First-principles data

ordered Sn0.5Ge0.3Si0.2 (Cm) was studied in optB86b-vdW (remark: doubtful: it includes the strain energy of another functional's geometry), where its enthalpy of formation equals 0.08 eV atom⁻¹.

Within DFT (PBEsol), orthorhombic Ba2In2O5 (+2.4% uniaxial strain along [100]) is found to have a mean atomic volume of 16.9 Å³/atom. When unstrained Ba2In2O5 (Ima2) is measured, the volume is 16.97 Å³/atom (diffraction).

SrTiSb (I4/mmm) (+1% biaxial strain in the (110) plane) was studied in OFR2, where its mean atomic volume equals 27.4 Å³/atom.

ScAlN2 (P-4m2) (-2% biaxial strain in the (001) plane) was studied in GW (G0W0@HSE06) (remark: doubtful: the pseudopotential, basis or grid may have caused an error), where its calculated band gap equals 3.84 eV.

Lu2TeH4 (R-3m) was studied in HSE06 hybrid DFT, where its calculated minimum direct band gap equals 2.168 eV and its hole effective mass (harmonic mean over directions) equals 0.139 m_e.

Ag3AsSe4 (P-43m) (-0.8% biaxial strain in the (111) plane) was studied in DFT (PBEsol), where its mean atomic volume equals 25.1 Å³/atom.

Ni2C (P-62m) (on the lattice of Ni2B) was studied in HISS, where its electronic density of states near the Fermi level (within about 0.2 eV) equals 0.211 states/eV per atom.

Mg2Rh3In (Cmmm) (-1.5% uniaxial strain along [100]) was studied in DFT (PBEsol) (remark: without LO-TO splitting), where its maximum zone-center phonon frequency (no LO-TO splitting) equals 318 cm⁻¹.

Within DFT-LDA, KLiPdO2 (C2/m) is found to have a calculated minimum direct band gap of 1.441 eV.

Sc3GaSe4Te2 (C2) was studied in BEEF-vdW (remark: doubtful: the cell and its end members may not have kept one structure), where its mixing enthalpy with respect to Immm Sc2Se2Te and Immm Ga2Se2Te equals 45.30 meV per atom.

Within LDA (VWN), Zr5Al (Cmmm) (on the lattice of Zr5In) is found to have a calculated band gap of 0.00 eV.

Within WC, LaYC4 (Cmmm) is found to have an enthalpy of formation of -0.17 eV atom⁻¹.